DFT results

r2SCAN meta-GGA predicts that NaRa$_{2}$ReO$_{6}$ (Fm-3m) has a mean electron mass of 0.99 electron masses.
PBEsol+SOC gives TiCo (Pm-3m) (-3.6% uniaxial strain along [111]) (remark: doubtful) a largest spin moment on one atom of 0.645 μB.
r2SCAN meta-GGA predicts that ordered Hf$_{0.5}$Zr$_{0.5}$Ta$_{0.5}$Nb$_{0.5}$Sn (Ama2) has a volume of 21.0 Å³ per atom.
r2SCAN meta-GGA predicts that HfMo$_{2}$C$_{2}$ (R-3m) has an energy of formation of -0.49 eV per atom.
r2SCAN meta-GGA gives Li2Ta2SeTe3 (P3m1) a lowest optical phonon at the zone centre (negative if imaginary) of 31.48 cm⁻¹.
r2SCAN meta-GGA predicts that Co$_{6}$HfZr$_{2}$Si$_{6}$ (C2/m) (shear strain of +5.4% between the [010] and [001] directions) has a density of states within about 0.4 eV of the Fermi level of 0.515 states/eV per atom, an energy relative to the unstrained cell of 17.83 meV/atom and a shear stress of 8.027 GPa.
rev-vdW-DF2 predicts that Hf2TiTe6 (C2/m) (+1% biaxial strain in the (100) plane) has a volume of 30.1 Å³ per atom.
r2SCAN meta-GGA predicts that RuRh4Ni5 (P3m1) (+2.25% biaxial strain in the (0001) plane) has a calculated band gap of 0.00 eV.
rigid-ion Morse (force field) predicts that SrCu$_{2}$O$_{2}$ (I4$_{1}$/amd) ((110) biaxial strain, ε = +1.5%) (remark: doubtful: it relaxed to a cell whose proportions differ from the given one's by over 8%) has a volume of 13.8 Å³ per atom.
DFT (PBEsol) gives Nb$_{4}$GaC$_{3}$ (P6$_{3}$/mmc) a volume of 12.6 Å³ per atom.
rSCAN predicts that NbPt (R-3m) has a density of states within about 0.2 eV of the Fermi level of 0.745 states/eV per atom.
PET-OMat-S+D3(BJ) (machine-learned potential) predicts that C$_{6}$H$_{8}$N$_{2}$O$_{2}$ (P2$_{1}$/c) (P = 3 GPa) has a volume of 7.5 Å³ per atom. Experimentally, C6H8N2O2 (P21/c) at ambient pressure has a volume of 9.13 Å³/atom (100 K, diffraction).
DD-r2SCANH predicts that AlSeCl (Pmmn) (P = 0.5 GPa) has a calculated smallest direct gap of 2.950 eV.
MACE-MPA-0 (machine-learned potential) predicts that zinc diarsenide (Pna2$_{1}$) has an energy of formation of -0.15 eV per atom. In the lab, ZnAs2 (P21/c) shows a formation enthalpy of -41.8 kJ/mol (single crystal, 298.15 K).
AM05 gives BaSr$_{2}$Sc$_{4}$O$_{9}$ (R-3m) a hole mass (harmonic mean over directions) of 1.270 m_e.
HSE06 hybrid DFT predicts that ordered Mg$_{0.5}$Zn$_{0.5}$Co$_{2}$S$_{4}$ (F-43m) ((111) biaxial strain, ε = -1%) has a calculated smallest direct gap of 2.493 eV, an energy relative to the unstrained cell of 2.451 meV/atom and a mean in-plane stress, positive in tension of -2.315 GPa.
r2SCAN meta-GGA gives RbAuI$_{4}$O$_{12}$ (C2) a volume of 16.5 Å³ per atom. Experimentally, it has a volume of 16.34 Å³/atom (293 K, diffraction).
DFT (PBEsol) predicts that FrAg2CuTe2 (C2/m) has a bulk modulus of 13 GPa.
PET-OMat-S (machine-learned potential) predicts that GaAl4N5 (I-4) (+2% uniaxial strain along [110]) has a volume of 11.0 Å³ per atom.
PET-OMAD-S (machine-learned potential) gives LaZnAl2Si (I4mm) a lowest optical phonon at the zone centre (negative if imaginary) of 107.5 cm⁻¹.
DFT (PBEsol) predicts that LiMnAs (P4/nmm) (in the CrMnAs lattice) has a mean distance to the nearest neighbour of 2.334 Å and a mean distance from the Li site to its 12 nearest neighbours of 2.590 Å.
PET-OMat-S (machine-learned potential) gives SrMg$_{2}$La (Fm-3m) an energy of formation of -0.06 eV per atom.
PET-MAD-S 1.6 (machine-learned potential) gives BaPdAs (P-6m2) an energy of formation of -1.08 eV per atom.
CHGNet 0.3.0 (machine-learned potential) predicts that U$_{2}$TlSe$_{6}$ (Immm) has a volume of 27.5 Å³ per atom. Experiment gives it a volume of 26.97 Å³/atom (100 K, diffraction).